Simulation summary

Compound & Symmetry & Case & Method & Remark & Result & lab value \\
\hline
In3Ga5N8 & Pm & neutral N vacancy (site 6 of 8), 32-atom cell, from the pure elements & r²SCAN+D3(BJ) & - & formation energy 2.8 eV & - \\
Sc₂Zr₂O₇ (010) & C2/m, #12 & d_slab = 8.9 Å & DFT-HSE06 & - & electron affinity χ 2.4 eV & - \\
CuGaBr4 & I-4 & Sn substituting for Ga, 20% Sn & DFT-r2SCAN & - & total spin magnetic moment of the cell 1 Bohr magnetons; maximum local spin moment 0.152 Bohr magnetons & - \\
ZnS & C222, #21 & - & DFT (LDA) & - & mean atomic volume 17 Å³/atom & ZnS (10-layer polytype, P63mc): volume 19.76 Å³/atom (diffraction) \\
sulvanite-type Cu₃VTe₄ & - & titanium-on-vanadium substitution, sublattice concentration 1/4 & BEEF-vdW & - & substitution energy E_sub -0.8 eV & - \\
ScZrCoZn & F-43m & - & MACE-MPA-0 (machine-learned potential) & - & G_VRH 34.72 GPa; Young's modulus (Voigt–Reuss–Hill average) 93.93 GPa; elastic stiffness c11 151.8 GPa; elastic stiffness c12 83.70 GPa; elastic stiffness c44 35.18 GPa; Hill-averaged Poisson ratio 0.353 & - \\
SnO₂ & Pnma, #62 & - & DFT (LDA) & doubtful: it includes the strain energy of another functional's geometry & ΔH_f -1.9 eV/atom & SnO2 (P42/mnm): formation enthalpy -577.6 kJ/mol, or -1.995 eV/atom (298 K) \\
A15 V₃Au & - & cadmium-on-vanadium substitution, sublattice concentration 1/24 & PET-OMat-S (machine-learned potential) & - & substitution energy E_sub 1.1 eV & - \\
Mg3Cu8In & Cm & neutral Cu-on-Mg antisite (next to 12 Cu, 1 In and 3 Mg), 36-atom cell & BEEF-vdW & - & average DOS within approximately ±0.4 eV of the Fermi level 0.379 states/eV per atom & - \\
CdHg₂SSe₂ (100) & Cmc2₁, #36 & d_slab = 19.2 Å & DFT-HSE06 & - & ⟨d_NN⟩ 2.584 Å; distance between the top and bottom atomic planes of the slab 17.45 Å; minimum interatomic distance 2.550 Å & - \\
NbPt₁₂Al₃ & P4/mmm, #123 & neutral vacancy on the aluminum sublattice (site 1 of 2), supercell of 32 atoms & r²SCAN+SOC & - & average DOS within approximately ±0.4 eV of the Fermi level 0.550 states/eV per atom & - \\
NaH₃O₂ & Pbca, #61 & - & HISS & - & computed minimum direct band gap 7.257 eV & - \\